Calculations on MgCdF4 (space group Cmmm) with PBEsol yield an a of 6.955 Å, a lattice constant b of 6.962 Å, a unit cell dimension c of 3.241 Å, a density of 4.501 g cm⁻³, an average distance from each atom to its closest neighbor of 2.039 Å and a minimum first-shell distance around Mg of 1.975 Å.
Calculations on orthorhombic aluminum tantalum oxide AlTaO4 (space group Cmc2_1, orthorhombic) (biaxially strained by +0.75% in the (001) plane) with PBEsol yield an a of 3.646 Å, a lattice constant b of 16.05 Å, a unit cell dimension c of 4.890 Å, a density of 6.310 g cm⁻³, an average distance from each atom to its closest neighbor of 1.841 Å and a minimum first-shell distance around Ta of 1.818 Å. Experiment gives unstrained AlTaO4 (alumotantite, Pbcn) a density of 7.47 g/cm³.
Calculations on orthorhombic Fe3Co7 intermetallic (space group Amm2, orthorhombic) with PBEsol yield an a of 4.044 Å, a lattice constant b of 2.451 Å, a unit cell dimension c of 21.32 Å, a density of 9.119 g cm⁻³, an average distance from each atom to its closest neighbor of 2.440 Å and a minimum first-shell distance around Fe of 2.451 Å.
With PBEsol, we obtain for Hg2SSe (space group P1) an a of 4.253 Å, a lattice constant b of 7.372 Å, a unit cell dimension c of 8.145 Å, a density of 7.806 g cm⁻³ and an average distance from each atom to its closest neighbor of 2.580 Å.
Calculations on monoclinic hafnium zirconium sulfide Hf2ZrS6 (space group C2/m, monoclinic) (biaxially strained by -3% in the (001) plane) with PBE+D3(BJ) yield an a of 18.19 Å, a lattice constant b of 3.503 Å, a unit cell dimension c of 5.801 Å, a density of 5.755 g cm⁻³, an average distance from each atom to its closest neighbor of 2.516 Å and a minimum first-shell distance around S of 2.514 Å.
Calculations on tetragonal ordered Zr0.5Ti0.5N (space group P4/mmm, tetragonal) (-1.5% uniaxial strain parallel to [001]) with PBEsol yield an a of 3.123 Å, a unit cell dimension c of 4.329 Å, a density of 6.573 g cm⁻³, an average distance from each atom to its closest neighbor of 2.165 Å, a minimum first-shell distance around Ti of 2.165 Å and a longest Ti–X distance (X = first-shell neighbor) of 2.208 Å.
Calculations on monoclinic platinum palladium nickel silicide PtPd2NiSi4 (space group Pm, monoclinic) with PBE yield an a of 5.519 Å, a lattice constant b of 3.506 Å, a unit cell dimension c of 5.980 Å, a density of 8.308 g cm⁻³, an average distance from each atom to its closest neighbor of 2.395 Å and a ∠(a, c) of the conventional cell of 90.27 degrees.
With PBE, we obtain for monoclinic ordered Ge0.5Si2.5N4 (space group Pm, monoclinic) (biaxially strained by -1.5% in the (001) plane) an a of 7.607 Å, a lattice constant b of 2.913 Å, a unit cell dimension c of 7.782 Å, a density of 3.586 g cm⁻³, an average distance from each atom to its closest neighbor of 1.742 Å and a minimum first-shell distance around N of 1.725 Å.
With PBE, we obtain for tetragonal Fe2IrNi5 intermetallic (space group I4/mmm, tetragonal) an a of 5.080 Å, a unit cell dimension c of 7.275 Å, a density of 10.57 g cm⁻³, an average distance from each atom to its closest neighbor of 2.540 Å, a minimum first-shell distance around Ir of 2.540 Å and a longest Ir–X distance (X = first-shell neighbor) of 2.556 Å.
With PBE, we obtain for trigonal Mn3Ni6InGa2 intermetallic (space group P-3m1, trigonal) an a of 4.154 Å, a unit cell dimension c of 10.27 Å, a density of 8.346 g cm⁻³, an average distance from each atom to its closest neighbor of 2.485 Å, a minimum first-shell distance around Mn of 2.473 Å and a longest Mn–X distance (X = first-shell neighbor) of 2.978 Å.
With LDA, we obtain for orthorhombic ordered Ti0.5Hf0.5WSi2 (space group Pmm2, orthorhombic) an a of 2.969 Å, a lattice constant b of 7.915 Å, a unit cell dimension c of 5.115 Å, a density of 9.759 g cm⁻³, an average distance from each atom to its closest neighbor of 2.568 Å and a minimum first-shell distance around Hf of 2.697 Å.
With PBE, we obtain for B19′ TiNi (biaxially strained by -4.5% in the (010) plane) an a of 2.795 Å, a lattice constant b of 4.224 Å, a unit cell dimension c of 4.702 Å, a density of 6.670 g cm⁻³, an average distance from each atom to its closest neighbor of 2.426 Å and a minimum first-shell distance around Ni of 2.426 Å. Measurements on TiNi (P21/m) find a = 2.885, b = 4.12, c = 4.622 Å (powder, X-ray diffraction, on the paper's own axes). Measurements on unstrained TiNi (martensite, P21/m) find a density of 6.45 g/cm³ (typical value for wire).
Calculations on L10 FeNi (+1.5% uniaxial strain parallel to [001]) with PBE yield an a of 2.504 Å, a unit cell dimension c of 3.629 Å, a density of 8.359 g cm⁻³, an average distance from each atom to its closest neighbor of 2.504 Å, a minimum first-shell distance around Ni of 2.504 Å and a longest Ni–X distance (X = first-shell neighbor) of 2.535 Å. As measured, unstrained FeNi (tetrataenite, P4/mmm) has a = 2.533, c = 3.582 Å (X-ray diffraction) and a density of 8.28 g/cm³.
With LDA, we obtain for rhombohedral ordered Mg0.375Cd0.625Se0.25Te0.75 (space group R3m, rhombohedral) an a of 4.447 Å, a unit cell dimension c of 87.03 Å, a density of 5.208 g cm⁻³ and an average distance from each atom to its closest neighbor of 2.706 Å.
Calculations on rhombohedral Si3C (space group R3m, rhombohedral) (at 20 GPa) with PBEsol yield an a of 2.955 Å, a unit cell dimension c of 18.96 Å, a density of 3.346 g cm⁻³, an average distance from each atom to its closest neighbor of 1.939 Å, a minimum first-shell distance around Si of 1.817 Å and a longest Si–X distance (X = first-shell neighbor) of 2.320 Å.
Calculations on hexagonal SiP2O7 (space group P6_3/m, hexagonal) (biaxially strained by +2% in the (0001) plane) with PBEsol yield an a of 4.834 Å, a unit cell dimension c of 11.99 Å, a density of 2.766 g cm⁻³, an average distance from each atom to its closest neighbor of 1.552 Å, a minimum first-shell distance around O of 1.522 Å and a longest O–X distance (X = first-shell neighbor) of 1.569 Å. Experiment gives unstrained SiP2O7 (AIII, monoclinic, P21/c) a density of 3.046 g/cm³ (single crystal, X-ray density, X-ray diffraction).